Compound	Space group	System	Method	Remark	Result	expt.
trigonal Na2SnSe2 (sodium tin selenide)	P-3m1, #164	-	hybrid DFT (HSE06)	-	volume 27 Å³/atom	-
monoclinic CaCo3O6 (calcium cobalt oxide)	Cm, #8	-	DFT (r2SCAN)	-	calculated band gap 0.0 eV	-
cubic Tl2CuScBr6 (thallium copper scandium bromide)	Fm-3m, #225	-	r²SCAN+rVV10	-	volume 29 Å³/atom	-
monoclinic Rb2Co3O2(SO4)2	C2/m, #12	-	DFT (r2SCAN)	-	largest atomic moment 2.40 μB; magnetisation 0.10 T; lead of parallel spins over the best other order -75.6 meV per magnetic atom	-
monoclinic Y2Mn4O7 (yttrium manganese oxide)	C2/m, #12	double counting: following, kelvin: 600	PBEsol+DMFT at 600 K	-	magnetic ions' share of the states at the poorer edge of the gap by DMFT, taken as 0 if there is no gap or a wide band sets it 0.0 %; mean lasting moment of the Mn atoms by DMFT 4.8 μB	-
rhombohedral AgSnTe2 (silver tin telluride)	R-3m, #166	-	DFT (r2SCAN)	-	density 7.21 g/cm³; energy above competing phases -9 meV/atom; states at Fermi level 0.24 per eV per atom	-
cubic intermetallic Au2TiGa	Fm-3m, #225	-	DFT-PBE	-	volume 17 Å³/atom	-
alpha-silver vanadium trioxide	-	-	DFT (r2SCAN)	-	volume 14 Å³/atom	volume = 14.08 Å³/atom (diffraction)
trigonal Ba4Ta2O9 (barium tantalum oxide)	P321, #150	NSP calculation	DFT (r2SCAN)	-	calculated least direct gap 4.09 eV	-
triclinic Na2CuAuBr6 (sodium copper gold bromide)	P1, #1	-	DFT (r2SCAN)	-	energy of formation -0.9 eV/atom	-
FeMoO5	P-1	-	r²SCAN+U	-	energy of formation -1.5 eV/atom	-
tetragonal intermetallic MgTi2CrPd2	P4/mmm, #123	-	DFT (r2SCAN)	-	energy of formation -0.5 eV/atom	-
monoclinic intermetallic CeFe4Pd11	C2/m, #12	-	DFT (r2SCAN)	the magnetic order is undecided	largest atomic moment 3.58 μB; magnetisation 0.78 T; size of the spin polarisation at Fermi level 52 %; lead of parallel spins over the best other order 0.0 meV per magnetic atom	-
tetragonal Na2NiF4 (sodium nickel fluoride)	I4/mmm, #139	-	r²SCAN+rVV10	-	net moment 0.0 μB/atom	-
hexagonal palladium(IV) oxide	P63mc, #186	-	optB86b-vdW	-	energy of formation -0.5 eV/atom	-
orthorhombic caesium hydroxide	Pnma, #62	-	r²SCAN+rVV10	-	energy of formation -1.5 eV/atom	CsOH (α): formation enthalpy = -416.7 kJ/mol (298 K)
triclinic RbFe2V2O8 (rubidium iron vanadium oxide)	P-1, #2	-	r²SCAN+U	-	energy of formation -2.1 eV/atom	-
tetragonal ZnBe2Cl6 (zinc beryllium chloride)	I-42d, #122	-	DFT-PBE	-	calculated least direct gap 5.24 eV	-
MnSnF4	I41md	-	PBE+U	-	largest atomic moment 4.29 μB; magnetisation 0.00 T; lead of parallel spins over the best other order -7 meV per magnetic atom	-
tetragonal copper(I) aluminate	I-4m2, #119	-	DFT (r2SCAN)	-	volume 12 Å³/atom	CuAlO2 (R-3m): volume = 10.04 Å³/atom (diffraction)
orthorhombic CePtSi (cerium platinum silicide)	Imm2, #44	temperature: 1200	PET-OMat, by classical dynamics at 300 K	-	linear thermal expansion at 300 K in dynamics under a universal potential 10.6 10⁻⁶/K	-
tetragonal Co2Si5O12	I-4, #82	-	r²SCAN+U	-	volume 14 Å³/atom	-
tetragonal silver tetraiodomercurate(II)	P-42m, #111	-	r²SCAN+rVV10	-	energy of formation -0.3 eV/atom	-
orthorhombic Sc3Mg2ZrSi4 (scandium magnesium zirconium silicide)	Cmcm, #63	-	DFT (r2SCAN)	-	net moment 0.0 μB/atom	-
rhombohedral Al3MoO6 (aluminum molybdenum oxide)	R3, #146	-	r²SCAN+U	-	largest atomic moment 1.73 μB; magnetisation 0.00 T; lead of parallel spins over the best other order -3 meV per magnetic atom	-
orthorhombic Na2PtSe2 (sodium platinum selenide)	Cmc21, #36	-	hybrid DFT (HSE06)	-	calculated band gap 1.8 eV	-
Ra2SrMoO6	C2/m	-	DFT (r2SCAN)	-	volume 16 Å³/atom	-
zinc-blende LiI	F-43m	-	r²SCAN+rVV10	-	net moment 0.0 μB/atom	-
monoclinic La6Ge3I5	C2/m, #12	-	DFT-PBE	-	volume 37 Å³/atom	volume = 35.78 Å³/atom (diffraction)
triclinic Nb7Re3Ru2Ge6 (niobium rhenium ruthenium germanide)	P1, #1	-	DFT (r2SCAN)	-	volume 16 Å³/atom	-
rhombohedral AgMgF3 (silver magnesium fluoride)	R-3c, #167	-	DFT (r2SCAN)	-	energy of formation -2.8 eV/atom	-
hexagonal Li15Sn2Si (lithium tin silicide)	P6/mmm, #191	-	DFT (r2SCAN)	-	shear modulus 23 GPa; Young's modulus 54 GPa	-